Simulation summary

1. ScCu₂PS₂ in No. 139: PET-OMAD-S (machine-learned potential) volume 17.7 Å³ per atom
2. GeSiP₂ in No. 156: PET-OMat-S+D3(BJ) (machine-learned potential) volume 22.8 Å³ per atom
3. KLaTi2O6 in Amm2: MACE-MPA-0 (machine-learned potential) volume 12.3 Å³ per atom
4. LiH₂N in No. 82: MACE-MPA-0+D3(BJ) (machine-learned potential) volume 7.8 Å³ per atom [lab value: volume = 8.13 Å³/atom (diffraction)]
5. NaLiTaNbO₆ in No. 5, -1% (100) biaxial strain: PBE volume 13.2 Å³ per atom
6. InGa₃N₃As in No. 156: PET-MAD-S 1.6 (machine-learned potential) volume 14.9 Å³ per atom
7. CdHgSe₂ in No. 156, -0.5% (0001) biaxial strain: PBEsol volume 28.8 Å³ per atom
8. HfZrO₄ in No. 65, -1% (001) biaxial strain: SevenNet-l3i5 (machine-learned potential) volume 12.9 Å³ per atom
9. Bi₂Sb₂Se₃Te₃ in No. 8, uniaxially strained by -3% along [010]: PBE+D3(BJ) volume 29.6 Å³ per atom
10. Cd₄Se₃S in No. 221, +1% (001) biaxial strain: PBEsol volume 21.8 Å³ per atom
11. Ca₃BeF₈ in No. 65: AM05 volume 12.2 Å³ per atom
12. TiYAl2O6 in I-42m: PBEsol volume 9.5 Å³ per atom